Simulation summary

HgMoNiIr (I4/mmm) by DFT-HSE06 => mean atomic volume 14.9 Å³ per atom
CdHg2S8Zn5 (P3m1), substitutional Sb on the S site (Sb_S) (site 5 of 8), 1/24 substitution by DFT-HSE06 (remark: doubtful: it includes the strain energy of another functional's geometry) => energy of substitution 3.32 eV
Mo3S2Te6W (Pm) by DFT (LDA) => DOS near EF (about ±0.4 eV) 0.366 states/eV per atom
Co3Mn4Ni (I4/mmm), (100) surface plane, 4.0 Å thin film by DFT-HSE06 (remark: doubtful) => vacuum work function 3.88 eV
Ba2SrMg (P4mm) by r2SCAN+SOC => computed energy gap 0.00 eV
GeInTe3 (P21/m) by DFT-r2SCAN => heat of formation -0.16 eV atom⁻¹
c-AsB, substitutional Bi on the As site (Bi_As), 1/27 substitution by evGW0@PBEsol => computed largest Eg near the Fermi energy 1.581 eV, computed E_LUMO − E_HOMO 1.581 eV [expt.: undoped AsB (cubic (zinc blende), F-43m): band gap 1.82 eV (single crystal, 300 K, UV-visible absorption)]
CoPt3 (Pm-3m) by BEEF-vdW => DOS near EF (about ±0.4 eV) 1.295 states/eV per atom, spin polarization around the Fermi energy -42.45 %, maximum atom-resolved spin moment 1.993 μ_B [expt.: ordered moment 1.64 μB (Cu3Au type, for Co, atomically ordered)]
Zr4SnC2Sb (P-6m2), (11-20) surface, 8.4 Å film by DFT-HSE06 => computed energy gap 0.00 eV
Ba3SrZn8Al2Sn6 (Fmm2) by DFT-r2SCAN => enthalpy of mixing ΔH_mix from the P-4m2 end members Ba2Zn4AlSn3 and Sr2Zn4AlSn3 2.472 meV atom⁻¹
CoCuTi2 (P4mm), (110) surface plane, 8.6 Å thin film by r2SCAN+rVV10 (remark: doubtful: it includes the strain energy of another functional's geometry) => E_surf 2.22 J m⁻²
BaPt2In (R-3m), (11-20) surface, 9.3 Å film by MVS => vacuum work function 3.36 eV